{"compound": "AgO4I (110)", "space_group": "I-42m, #121", "system": "7.4 Å film", "method": "PBE", "ionisation energy [eV]": 6.73}
{"compound": "AgLiSe", "space_group": "F-43m, #216", "method": "PET-OMat-S (machine-learned potential)", "V/N [A^3/atom]": 20.6}
{"compound": "Zr2HfSnTe8", "space_group": "P2/m, #10", "system": "isolated sheet, 2 layers", "method": "PBE", "density of states N(E) averaged over approximately EF ± 0.2 eV [states/eV per atom]": 0.324}
{"compound": "YScSi2O7", "space_group": "C2, #5", "system": "Va_O^× (site 2 of 4), 33-atom cell, from the pure elements", "method": "PBEsol", "defect formation enthalpy ΔHf [eV]": 6.08}
{"compound": "Si (silicon)", "system": "(001) face, 9.5 Å film, hydrogen-capped", "method": "PBEsol", "calculated VBM–CBM gap [eV]": 1.18, "experiment": "bulk Si (diamond, Fd-3m): band gap = 1.11 eV (298 K)"}
{"compound": "antifluorite potassium oxide (110)", "space_group": "Fm-3m, #225", "system": "11.2 Å film", "method": "PBE", "calculated VBM–CBM gap [eV]": 1.07}
{"compound": "TaSi3C4", "space_group": "P3m1, #156", "method": "PBE", "density of states N(E) averaged over approximately EF ± 0.4 eV [states/eV per atom]": 0.158}
{"compound": "Th4Al7Zn", "space_group": "Cmm2, #35", "system": "close pair", "method": "r2SCAN+SOC", "density of states N(E) averaged over approximately EF ± 0.4 eV [states/eV per atom]": 0.726}
{"compound": "LaAgSb2", "space_group": "P4/nmm", "system": "(100) surface, 8.8 Å film", "method": "PBEsol", "work function φ [eV]": 3.85}
{"compound": "TiWRu2 (110)", "space_group": "P4/mmm, #123", "system": "6.3 Å film", "method": "LDA", "remark": "doubtful: it includes the strain energy of another functional's geometry", "surface formation energy [J/m²]": 2.90}
{"compound": "TiNiGe2", "system": "film with its surfaces parallel to the (110) planes, about 10 Å thick (on the ordered crystal's own axes)", "method": "PBE", "length of lattice vector a [angstrom]": 5.201, "b-axis length [angstrom]": 7.085, "average nearest-neighbor distance [angstrom]": 2.446, "thickness between the outermost atoms [angstrom]": 8.022}
{"compound": "Cu4BiP3S4", "space_group": "Pm, #6", "method": "LDA", "density of states N(E) averaged over approximately EF ± 0.4 eV [states/eV per atom]": 0.146}
{"compound": "umangite (Cu3Se2)", "system": "(100) face, 9.4 Å film", "method": "PBEsol", "average nearest-neighbor distance [angstrom]": 2.338, "slab thickness d between the centres of the outermost atoms [angstrom]": 9.131, "minimum nearest-neighbour distance [angstrom]": 2.296}
{"compound": "ordered ScSbSe0.5Te2.5 (010)", "space_group": "Cm, #8", "system": "4.0 Å film", "method": "PBEsol", "ionisation energy [eV]": 5.03}
{"compound": "Mn2RuPtP2", "space_group": "Pmn21", "method": "revPBE", "density of states N(E) averaged over approximately EF ± 0.4 eV [states/eV per atom]": 0.389, "DOS spin polarization near EF [%]": -22.28, "max. atomic spin moment ms [μ_B]": 3.107}
{"compound": "RuPt (11-20)", "space_group": "P-6m2, #187", "system": "5.5 Å film", "method": "vdW-DF-cx", "remark": "doubtful: it includes the strain energy of another functional's geometry", "surface formation energy [J/m²]": 2.95}
{"compound": "alpha-cristobalite silica (001)", "space_group": "P41212, #92", "system": "10.7 Å film", "method": "HSE06", "calculated minimum direct energy gap [eV]": 5.401, "experiment": "bulk SiO2 (P42/mnm): optical gap = 8.75 eV (single crystal, 290 K, optical absorption threshold)"}
{"compound": "rock salt lead selenide (001)", "system": "9.1 Å film", "method": "PBE", "electron affinity (EA) [eV]": 3.51, "experiment": "PbSe (Fm-3m): electron affinity = 4.2 eV"}
{"compound": "BVS4", "space_group": "I-4", "method": "r2SCAN", "conduction-band effective mass [mₑ]": 0.83}
{"compound": "NbTi3Si3Ge", "space_group": "Pm", "system": "neutral H interstitial, 32-atom cell, from the pure elements", "method": "PBEsol", "defect formation enthalpy ΔHf [eV]": 0.03}
{"compound": "ordered W0.75Mo0.25Te1.75Se0.25", "space_group": "Pm, #6", "method": "r2SCAN", "remark": "doubtful: it includes the strain energy of another functional's geometry", "heat of formation [eV/atom]": -0.17}
{"compound": "TlGaTe2 (thallium gallium telluride)", "space_group": "I4/mcm, #140", "system": "(101) face, 10.5 Å film", "method": "HSE06@PBE", "calculated minimum direct energy gap [eV]": 1.378}
{"compound": "CdO", "space_group": "Cmc21", "system": "In substituting for Cd, under +1% of biaxial strain in the (11-20) plane, 6.25% In", "method": "rev-vdW-DF2", "calculated energy gap between occupied and unoccupied states [eV]": 0.000}
{"compound": "hexagonal GdH3O3 (0001)", "system": "5.4 Å film", "method": "PBE", "max. atomic spin moment ms [μ_B]": 6.794}